Calculated properties

Crystal  Space group  Theory  Remark  Result  lab value
ThHf2O6  P-31m  HSE06 hybrid DFT  -  theoretical minimum direct energy gap 6.20 eV; theoretical SOC-corrected band gap 6.16 eV  -
ordered Hg0.25Zn0.75Te  I-42m  HSE06 hybrid DFT  -  theoretical minimum direct energy gap 1.63 eV; theoretical SOC-corrected band gap 1.33 eV  -
La4Mo6O23Te  P1  r2SCANh  -  theoretical minimum direct energy gap 2.70 eV; theoretical SOC-corrected band gap 2.61 eV; mass per unit volume 5.06 g/cc; decomposition energy ΔEd (compound minus competing phases) 58 meV per atom  -
Sr3NiAs2S2  Cmcm  HSE06 hybrid DFT  -  theoretical minimum direct energy gap 1.07 eV; theoretical SOC-corrected band gap 1.04 eV  -
Ga2Sb4O8S  P-421c  r2SCAN+rVV10  -  theoretical minimum direct energy gap 0.95 eV  -
Ca2WTeO8  Pnc2  r2SCAN meta-GGA  -  theoretical minimum direct energy gap 3.31 eV  -
BeB2O4  Cc  HSE06 hybrid DFT  -  theoretical minimum direct energy gap 9.89 eV  -
Sc3AlO6  Ia-3  HSE06 hybrid DFT  -  theoretical minimum direct energy gap 4.85 eV; mass per unit volume 3.88 g/cc; decomposition energy ΔEd (compound minus competing phases) 61 meV per atom  -
ZnGeI2Br4  C2/c  HSE06 hybrid DFT  -  theoretical minimum direct energy gap 3.65 eV; theoretical SOC-corrected band gap 3.35 eV  -
LiMoO2(AsO4)  Pna21  HSE06 hybrid DFT  -  theoretical minimum direct energy gap 4.53 eV; theoretical SOC-corrected band gap 4.39 eV  -
MgNiO2  P4/mmm  HSE06 hybrid DFT  -  theoretical minimum direct energy gap 5.04 eV; mass per unit volume 5.22 g/cc; decomposition energy ΔEd (compound minus competing phases) -4 meV per atom  -
Cd5Zn(OH)S5Cl  Cm  HSE06+D3  -  theoretical minimum direct energy gap 2.12 eV; theoretical SOC-corrected band gap 2.11 eV; mass per unit volume 4.64 g/cc; decomposition energy ΔEd (compound minus competing phases) 59 meV per atom  -
Li2MoO4  I-42d  HSE06 hybrid DFT  -  theoretical minimum direct energy gap 5.70 eV  -
LiCu3I4  Pnma  HSE06+D3  -  theoretical minimum direct energy gap 3.18 eV; theoretical SOC-corrected band gap 2.95 eV; mass per unit volume 5.40 g/cc; decomposition energy ΔEd (compound minus competing phases) 31 meV per atom  -
Sr5TaSbN4  P4/nmm  HSE06 hybrid DFT  -  theoretical minimum direct energy gap 1.98 eV; theoretical SOC-corrected band gap 1.86 eV  -
LiBaAgGeS4  P-421m  HSE06 hybrid DFT  -  theoretical minimum direct energy gap 2.71 eV; theoretical SOC-corrected band gap 2.71 eV  -
GaPaO4  I41/a  HSE06 hybrid DFT  -  theoretical minimum direct energy gap 4.74 eV; theoretical SOC-corrected band gap 4.58 eV; mass per unit volume 8.55 g/cc; decomposition energy ΔEd (compound minus competing phases) 0 meV per atom  -
In4SnTe4  I-43m  HSE06 hybrid DFT  -  theoretical minimum direct energy gap 1.48 eV  -
LiInSeS  P-3m1  HSE06 hybrid DFT  -  theoretical minimum direct energy gap 1.88 eV  -
Ag2MgSn2Cl8  P-1  HSE06 hybrid DFT  -  theoretical minimum direct energy gap 4.04 eV  -
SbO2F  C2/c  HSE06 hybrid DFT  -  theoretical minimum direct energy gap 3.48 eV; theoretical SOC-corrected band gap 3.35 eV; mass per unit volume 5.59 g/cc; decomposition energy ΔEd (compound minus competing phases) 46 meV per atom  -
Cs2CaGeTe2Se2  Fmm2  HSE06+D3  -  theoretical minimum direct energy gap 2.06 eV; theoretical SOC-corrected band gap 1.87 eV; mass per unit volume 4.79 g/cc; decomposition energy ΔEd (compound minus competing phases) 90 meV per atom  -
Mg2CdH6  P42/mnm  HSEsol  -  theoretical minimum direct energy gap 4.10 eV; theoretical SOC-corrected band gap 3.30 eV; mass per unit volume 2.94 g/cc; decomposition energy ΔEd (compound minus competing phases) 100 meV per atom  -
Cs3LiCuCl5  Pnma  HSE06 hybrid DFT  -  theoretical minimum direct energy gap 4.63 eV; theoretical SOC-corrected band gap 4.61 eV  -
KFeP2O7  P21/c  r2SCAN+U  -  theoretical minimum direct energy gap 2.88 eV  -
Ba4TiBi4  P-421c  HSE06 hybrid DFT  -  theoretical minimum direct energy gap 1.42 eV; theoretical SOC-corrected band gap 1.03 eV  -
Cr2Te4O11  P21/c  HSE06 hybrid DFT  -  theoretical minimum direct energy gap 3.72 eV; theoretical SOC-corrected band gap 3.61 eV  -
BiSbClF7  P-1  HSE06 hybrid DFT  -  theoretical minimum direct energy gap 5.23 eV; theoretical SOC-corrected band gap 4.57 eV; mass per unit volume 4.52 g/cc; decomposition energy ΔEd (compound minus competing phases) -8 meV per atom  -
InNHF  P21  HSE06+D3  -  theoretical minimum direct energy gap 2.99 eV; theoretical SOC-corrected band gap 2.93 eV; mass per unit volume 5.64 g/cc; decomposition energy ΔEd (compound minus competing phases) 31 meV per atom  -
InGaN2  P-4m2  HSE06 hybrid DFT  -  theoretical minimum direct energy gap 1.08 eV; theoretical SOC-corrected band gap 1.07 eV  In0.5Ga0.5N (alloy, wurtzite, P63mc): band gap 1.75 eV (film, 295 K, optical absorption)
CaNdAlO4  Pnma  HSE06 hybrid DFT  4f levels left out  theoretical minimum direct energy gap 5.52 eV  -
BeAl2SiAs4  I-4  HSE06 hybrid DFT  -  theoretical minimum direct energy gap 1.81 eV; theoretical SOC-corrected band gap 1.70 eV; mass per unit volume 3.89 g/cc; decomposition energy ΔEd (compound minus competing phases) 17 meV per atom  -